Simulation summary

epsilon-indium monoselenide was studied in r²SCAN+D3(BJ), where its computed direct gap Eg,dir equals 0.696 eV. Experimentally, it has a band gap of 1.31 eV (4 K, near-band-edge photoluminescence peak). Within GGA-PBE, Hf2Si2SeS (P4mm, no. 99) (+1% uniaxial strain along [001]) is found to have a unit-cell edge length a of 3.550 angstrom, a lattice parameter c of 8.438 angstrom, a density of 8.184 g cm⁻³, a mean nearest-neighbour (NN) spacing of 2.640 angstrom, a shortest Se nearest-neighbour distance of 2.739 angstrom and a first-shell Se bond distance (max.) of 2.739 angstrom. As2AlB3N6 (P3m1, no. 156) was studied in rev-vdW-DF2, where its electronic DOS in a window of about ±0.4 eV centered on the Fermi energy equals 0.190 states/eV per atom. Within MS2, CaCdF4 (P4/mmm, no. 123) (-0.8% biaxial strain in the (100) plane) is found to have a computed direct gap Eg,dir of 4.553 eV. LaYCo4P4 (C2/m, no. 12) (-1% biaxial strain in the (001) plane) was studied in GGA-PBE, where its volume per atom equals 14.5 Å^3/atom. Within GGA-PBE, a two-dimensional structure of Mo2SeS3 (+0.8% biaxial strain in its plane) is found to have a hole effective mass mh* harmonically averaged over directions of 2.850 m_e, a total energy per atom referenced to zero strain of 1.634 meV per atom and an average in-plane stress (tensile positive) of 1.214 N/m. GeSi3 (Cm, no. 8) (-3% biaxial strain in the (001) plane) was studied in Tersoff (force field), where its volume per atom equals 19.7 Å^3/atom. rock-salt tin selenide (Fm-3m, no. 225) (on the lattice of PbSe) was studied in DFT-LDA, where its computed band gap Eg equals 0.00 eV. Experimentally, unstrained SnSe (orthorhombic GeS type, Pnma) has a band gap of 0.9 eV. Within GGA-PBE, HfSiO4 (P-4m2) is found to have a volume per atom of 10.4 Å^3/atom. In the lab, HfSiO4 (I41/amd) shows a volume of 10.73 Å³/atom (diffraction). AgCu2Ni (F-43m, no. 216) was studied in EAM (force field) (remark: without LO-TO splitting), where its highest phonon wavenumber at q = 0 (without LO–TO splitting) equals 213 1/cm. Within SevenNet-l3i5 (machine-learned potential), Mn3Ni3BiP2 (P-6, no. 174) is found to have an enthalpy of formation of -0.28 eV/atom. Na2TaNbO6 (P4/mmm) was studied in MACE-MPA-0 (machine-learned potential), where its Hill-averaged shear modulus GH equals 99.61 GPa, its polycrystalline Young's modulus (Hill) equals 252.8 GPa, its C11 equals 392.0 GPa, its C12 equals 77.93 GPa, its C13 equals 77.12 GPa and its C33 equals 395.4 GPa.